Formula & Space group & System & experiment & Theory & Remark & Result \\
\hline
Mg2HgSTe2 & Imm2 & - & - & PBEsol+D3 & - & energy of formation -0.73 eV per atom \\
ScS & P-6m2 & - & - & PET-OMAD-S (machine-learned potential) & - & bulk modulus 98 GPa \\
C49 zirconium disilicide & - & -3% biaxial strain in the (001) plane & unstrained ZrSi2 (Cmcm): volume = 16.79 Å³/atom (diffraction) & r2SCAN+rVV10 & - & volume 15.9 Å³ per atom \\
Cu₄SSeTe₂ & P3m1 & +1% biaxial strain in the (10-10) plane & - & HSE06 & - & theoretical band gap 0.00 eV \\
SrLa2S2F4 & I4/mmm & +1% biaxial strain in the (001) plane & - & PET-MAD-S 1.6 (machine-learned potential) & - & energy relative to the unstrained cell 1.602 meV/atom; mean in-plane stress, positive in tension 1.399 GPa \\
Cd₂Nb₂S₇ & C2/m & - & - & MS1 & - & volume 27.4 Å³ per atom \\
LaTi₃ & Cmmm & - & - & BEEF-vdW & - & energy of formation 0.36 eV per atom \\
Ca₃Ag₂Si & P4/mmm & - & - & GGA-PBEsol & - & resistivity times mean free path, ρλ (along c) 24.89 10⁻¹⁶ Ω m² \\
TiV2Sb & Ama2 & - & - & PET-OMat-S (machine-learned potential) & - & lowest optical phonon at the zone centre (negative if imaginary) 103.5 cm⁻¹ \\
TbFCl₂ & C2/c & - & - & SevenNet-0 (machine-learned potential) & without LO-TO splitting & top optical phonon 454 cm⁻¹ \\
Sr2LaNbO6 & I4/m & - & - & MS-B86bl & - & theoretical band gap 3.40 eV \\
Na₂AlGaSe₄ & I4̄2m & - & - & r2SCAN-L & - & energy of formation -1.05 eV per atom \\
Pb₂BO₃Br & P321 & - & - & GGA-PBEsol & - & bulk modulus 33 GPa \\
Li₄ZnN₂ & R3̄m & - & - & r²SCAN & - & hole mass (harmonic mean over directions) 1.218 m_e \\
ZrTiSe₂Te₂ & P3m1 & +1% uniaxial strain along [11-20] & - & rVV10 & - & lowest optical phonon at the zone centre (negative if imaginary) 23.95 cm⁻¹ \\
SrNiGe₃ & I4mm & - & - & r²SCAN & - & lowest optical phonon at the zone centre (negative if imaginary) 111.8 cm⁻¹ \\
HfZr2Ru3 & P4/mmm & -1.5% uniaxial strain along [001] & - & r²SCAN & - & mean transverse strain 0.320 % \\
KYLuF₇ & Amm2 & - & - & HSE06 & - & theoretical smallest direct gap 8.646 eV \\
TaAlN & P4/nmm & - & - & HISS+SOC & - & density of states within about 0.2 eV of the Fermi level 0.230 states/eV per atom \\
CuPd₅As & P4/mmm & - & - & GGA-PBEsol & - & elastic constant C33 228.9 GPa; elastic constant C44 74.84 GPa; Poisson's ratio (Hill average) 0.352; longitudinal speed of sound in a polycrystal 4.911 km/s; transverse speed of sound in a polycrystal 2.346 km/s; elastic Debye temperature 319.5 K \\
Rb₂MgI₃Cl & Immm & - & - & LDA & - & mean electron mass 0.41 electron masses \\
Sc2GaZr3N6 & C2/m & - & - & GGA-PBEsol & - & density of states within about 0.4 eV of the Fermi level 0.237 states/eV per atom; shear modulus (Hill average) 152.8 GPa; Young's modulus (Hill average) 376.2 GPa; highest zone-centre vibration of the computed cell 569.4 cm⁻¹; energy of mixing from ScZrN2 and GaZrN2 in the P4/mmm structure 19.12 meV/atom; Poisson's ratio (Hill average) 0.231 \\
CuZnHgBSe₄ & I4̄ & - & - & MACE-MPA-0 (machine-learned potential) & - & elastic constant C44 32.80 GPa; Poisson's ratio (Hill average) 0.334; longitudinal speed of sound in a polycrystal 3.906 km/s; transverse speed of sound in a polycrystal 1.948 km/s; elastic Debye temperature 232.7 K \\
SnHg3S4 & P-43m & - & - & rSCAN & - & energy of formation -0.17 eV per atom \\
CuAlSnSe4 & I-4 & +2% biaxial strain in the (001) plane & - & LAK & - & energy relative to the unstrained cell 3.201 meV/atom; mean in-plane stress, positive in tension 0.950 GPa \\
AuAlS₂ & C2 & - & - & TASK & - & theoretical band gap 2.30 eV \\
Zn4SSe3 & I-42m & +2% uniaxial strain along [001], other dimensions held & - & r²SCAN & without LO-TO splitting & top optical phonon 286 cm⁻¹ \\
CaZrNb₂B₈ & Immm & - & - & HSE06 & - & volume 9.9 Å³ per atom \\
Cu₂TiP₂ & P3̄m1 & on the lattice of Cu2HfP2 & - & PBEsol+DMFT & - & theoretical band gap 0.00 eV \\
Hf₃NbCN₂ & I4mm & - & - & AM05 & - & volume 12.9 Å³ per atom \\
Sr₂CuAl & R3m & - & - & HSE06 & - & lowest optical phonon at the zone centre (negative if imaginary) 62.13 cm⁻¹ \\
ZrTaPd₁₀ & C2/m & - & - & GGA-PBEsol & - & energy of formation -0.52 eV per atom \\